[MN12-SX] ordered Mg0.4Cd0.6S0.2Se0.8 (space group No. 8): theoretical widest gap near the Fermi level = 1.996 eV, theoretical gap between filled and empty levels = 1.996 eV
[MACE-MPA-0 (machine-learned potential)] LaSO (space group Cmce): volume = 19.6 Å³/atom; vs experiment: volume 19.43 Å³/atom (diffraction)
[r2SCAN meta-GGA] alpha-V2O5, Y on the vanadium site (Y_V), 1 in 8: lattice constant a = 3.544 Å, mean distance from the doped site to its 5 nearest neighbours = 2.250 Å, change in volume per atom = 11.03 %
[DFT (PBEsol)] (111)-oriented Rb2PdF6 surface (space group No. 225), 9.9 Å film: electron affinity = 4.55 eV